BiSBr (P3m1) by RPA@r²SCAN -> E$_{form}$ -0.66 eV per atom; vs measured: BiSBr (Pnma): formation enthalpy -168 kJ/mol (give or take 0.02, at 298 K, from decomposition pressures)
Rh$_5$Ir (P4/mmm) by rSCAN -> E$_{form}$ -0.01 eV per atom
CdZn3Te4 (P-43m) by GGA-PBEsol -> E$_{form}$ -0.39 eV per atom
Pd$_4$S (P$\bar{4}$2$_1$c) by r²SCAN -> E$_{form}$ -0.23 eV per atom; vs measured: formation enthalpy -68 kJ/mol (298 K, thermochemical tables)
ReSSe (F$\bar{4}$3m) by HSE -> E$_{form}$ -0.57 eV per atom
Na$_3$AgCl$_3$Br (Pm$\bar{3}$m) by r²SCAN -> E$_{form}$ -1.67 eV per atom
ScInY2N4 (C2/m) by TPSS (remark: doubtful: it includes the strain energy of another functional's geometry) -> E$_{form}$ -1.33 eV per atom
MoRu$_3$Cu$_2$ (P4/mmm) by optB88-vdW -> E$_{form}$ 0.28 eV per atom